Computed values

PBE predicts that HfZr3N4 (P4/mmm) (-2.4% biaxial strain in the (001) plane) has an ε_⊥ (normal to the (001) plane) of 1.151 %.

PBEsol gives WC-type TaN (at 3 GPa) a density of electronic states g(E) within roughly 0.2 eV on either side of the Fermi level of 0.035 states/eV per atom.

PBE0 gives Sn2CSi5 (Cmm2) (-0.75% uniaxial strain along [010]) (remark: doubtful: the k-points may have missed a band edge, or a crossing of bands) a computed direct band gap of 0.407 eV.

MACE-MPA-0 (machine-learned potential) predicts that MoAg (Cmmm) (+2% biaxial strain in the (100) plane, other dimensions held) has a strain energy of 13.83 meV atom⁻¹ and an average in-plane stress (tensile positive) of 6.332 GPa.

PBEsol predicts that Li2HgPb (P6_3/mmc) has a mean atomic volume of 22.9 Å^3/atom.

rev-vdW-DF2 gives Sn2MgS3 (P4/nmm) a density of 3.847 g/cm³, a mean distance to the closest neighbouring atom of 2.642 Å, a length of lattice vector a of 4.923 Å, a lattice parameter c of 12.75 Å and an average S-site bond length (4 nearest neighbors) of 2.646 Å.

SevenNet-l3i5 (machine-learned potential) predicts that AlNbO4 (P2/c) has a lowest optical-branch frequency at the BZ center (negative for an imaginary mode) of 133.7 cm⁻¹.

r2SCAN predicts that SrPbTi2O6 (P4/mmm) (-1% biaxial strain in the (001) plane) has an ε_⊥ (normal to the (001) plane) of 0.738 %.

PBEsol gives Ni3Sn4 (C2/m) a density of electronic states g(E) within roughly 0.2 eV on either side of the Fermi level of 0.397 states/eV per atom.

PBEsol gives AgPd2AuIn2 (P3m1) (+1.6% biaxial strain in the (11-20) plane, other dimensions held) a computed energy band gap of 0.00 eV.

PBEsol predicts that Rb3In (Fm-3m) (at 6 GPa) has a mean atomic volume of 33.9 Å^3/atom.

PBE+rVV10L predicts that WMoS4 (Pmma) (at 2 GPa) has a computed energy band gap of 0.63 eV. Experiment gives WMoS4 (alloy, P63/mmc) at ambient pressure a band gap of 1.4 eV (photoluminescence at ambient conditions).

r2SCAN predicts that Cs2TiCl4Br2 (Imm2) has a computed energy band gap of 1.89 eV.

PBEsol predicts that Cs2YTa2O8 (P4/mmm) (remark: doubtful: it includes the strain energy of another functional's geometry) has a ΔE_f of -2.53 eV atom⁻¹.

PBEsol predicts that Ti4CN3 (C2/m) (+2.4% biaxial strain in the (001) plane, other dimensions held) has a mean distance to the closest neighbouring atom of 2.118 Å, a shortest N–neighbor distance in the first coordination shell of 2.120 Å and a distance from N to its farthest first-shell neighbor of 2.183 Å.

r2SCAN predicts that AgCuPdSn (Pm) (-2.4% biaxial strain in the (100) plane) has a mean atomic volume of 16.1 Å^3/atom.

PBEsol predicts that CaZrB4C4 (P4/m) has a density of 3.918 g/cm³, a mean distance to the closest neighbouring atom of 1.730 Å, a length of lattice vector a of 5.311 Å, a lattice parameter c of 3.345 Å and an average Zr-site bond length (16 nearest neighbors) of 2.612 Å.

PBEsol predicts that a freestanding sheet of TiTe2 (remark: without LO-TO splitting) has a maximum zone-center phonon frequency (no LO-TO splitting) of 278 cm⁻¹.

r2SCAN gives Na2VNbO6 (Fm-3m) a density of 4.224 g/cm³, a mean distance to the closest neighbouring atom of 2.042 Å, a length of lattice vector a of 7.660 Å and an average Na-site bond length (12 nearest neighbors) of 2.709 Å.

PBE gives Al4P3As (R3m) (+4.5% shear strain between [1-100] and [0001]) a computed energy band gap of 1.23 eV.

PBEsol predicts that SrMg2In (P4/mmm) has a lowest optical-branch frequency at the BZ center (negative for an imaginary mode) of 78.44 cm⁻¹.

CHGNet 0.3.0+D3(BJ) (machine-learned potential) predicts that defect chalcopyrite HgGa2Se4 (+0.75% uniaxial strain along [001]) has a mean atomic volume of 25.4 Å^3/atom.

HSE06@PBE gives Sr6N2BiSb (Fm-3m) a computed energy band gap of 1.19 eV.

PBEsol gives Hf2ZrTiSi4 (Pm) (+0.75% biaxial strain in the (100) plane) a computed energy band gap of 0.00 eV.